DFT-PBEsol predicts that Pb3Se5TeZn3 in P3m1 has a mean atomic volume of 30.1 Å³/atom.

DFT-PBEsol gives UCd2O5 in C2/c (+1% biaxial strain in the (001) plane) a mean atomic volume of 14.5 Å³/atom.

DFT-HSE06 gives SnAu2SbBi2 in Cm (remark: doubtful: it relaxed to a cell whose proportions differ from the given one's by over 8%) a mean atomic volume of 27.8 Å³/atom.

DFT-HSE06 predicts that Ba2N4TiZr in P4mm has a mean atomic volume of 16.9 Å³/atom.

DFT-PBEsol predicts that F6NaW in Fm-3m has a mean atomic volume of 18.3 Å³/atom.

MACE-MPA-0+D3(BJ) (machine-learned potential) predicts that Bi2O4Sr in C2/m (under biaxial strain of -3% in the (100) plane) has a mean atomic volume of 17.6 Å³/atom.

AM05 gives CeInNi2 in Fm-3m a mean atomic volume of 17.1 Å³/atom.

DFT-PBEsol predicts that Ga2Rh in Fm-3m has a mean atomic volume of 16.5 Å³/atom.

DFT-PBEsol predicts that paratellurite (tellurium(IV) oxide) has a mean atomic volume of 14.4 Å³/atom. Experimentally, it has a volume of 14.66 Å³/atom (diffraction).

r2SCAN+rVV10 predicts that BInN2 in P-6m2 has a mean atomic volume of 15.0 Å³/atom.

r2SCAN-L predicts that Co3Ni in P-6m2 has a mean atomic volume of 10.7 Å³/atom.

DFT-r2SCAN gives AuBi3CoCu in P-3m1 (under biaxial strain of -1.6% in the (11-20) plane) a mean atomic volume of 21.5 Å³/atom.

DFT-r2SCAN gives La2SiO5 in C2/c a mean atomic volume of 16.3 Å³/atom.

HSEsol predicts that O8Ta3 in Pmma has a mean atomic volume of 13.2 Å³/atom. Experimentally, it has a volume of 13.02 Å³/atom (diffraction).

MACE-MPA-0 (machine-learned potential) gives FeGa2MnNi4 in P4/mmm a mean atomic volume of 12.1 Å³/atom.

r2SCAN+D3(BJ) predicts that Br2CSe4 in Pna21 has a mean atomic volume of 27.0 Å³/atom. When it is measured, the volume is 26.82 Å³/atom (diffraction).

MACE-MPA-0+D3(BJ) (machine-learned potential) predicts that YScN2 in C2 (+1% biaxial strain in the (010) plane) has a mean atomic volume of 13.1 Å³/atom.

MACE-MPA-0 (machine-learned potential) predicts that Ag2In2STe3 in C2 (P = 3 GPa) has a mean atomic volume of 30.4 Å³/atom.

DFT-r2SCAN predicts that Li2SrSnSe4 in I-42m has a mean atomic volume of 25.7 Å³/atom.

PET-OMat-S (machine-learned potential) predicts that Mn2NiAu3 in Cmmm has a mean atomic volume of 15.6 Å³/atom.

DFT-PBEsol gives CaSe3V in Pnma a mean atomic volume of 20.9 Å³/atom.

SCAN predicts that AgCd in Pm-3m (under biaxial strain of +2.25% in the (001) plane) has a mean atomic volume of 18.4 Å³/atom. In the lab, unstrained AgCd (Pm-3m) shows a volume of 18.46 Å³/atom (diffraction).

DFT-PBEsol predicts that CoNbRu3Ti3 in Amm2 has a mean atomic volume of 14.2 Å³/atom.

r2SCAN+rVV10 predicts that FeLa2LiO6 in R-3 (under biaxial strain of -3% in the (11-20) plane) (remark: not the ground state) has a mean atomic volume of 10.7 Å³/atom.

DFT-r2SCAN predicts that Al2CuNi2Pt in Amm2 (uniaxial [001] strain of -1.6%) has a mean atomic volume of 12.4 Å³/atom.

DFT-HSE06 gives Au5Mo in Cmmm (remark: not the ground state) a mean atomic volume of 17.7 Å³/atom.

rev-vdW-DF2 predicts that As2SSe2 in R-3m (uniaxial [11-20] strain of +1.2%) has a mean atomic volume of 22.3 Å³/atom.

DFT-PBEsol gives AsPSb2Sc4 in P2/m a mean atomic volume of 21.6 Å³/atom.

MACE-MPA-0 (machine-learned potential) gives C4MoSi3 in Fmm2 (Aem2 atomic arrangement) a mean atomic volume of 11.3 Å³/atom.

DFT-r2SCAN gives Ni5V in Cmmm a mean atomic volume of 10.7 Å³/atom.

SOGGA gives FeOSe in P21/c (P = 20 GPa) a mean atomic volume of 10.6 Å³/atom.

DFT-PBEsol predicts that Sc2Co3Si in P63/mmc has a mean atomic volume of 13.1 Å³/atom. When Sc2Co3Si (P63/mmc) is measured, the volume is 13.96 Å³/atom (diffraction).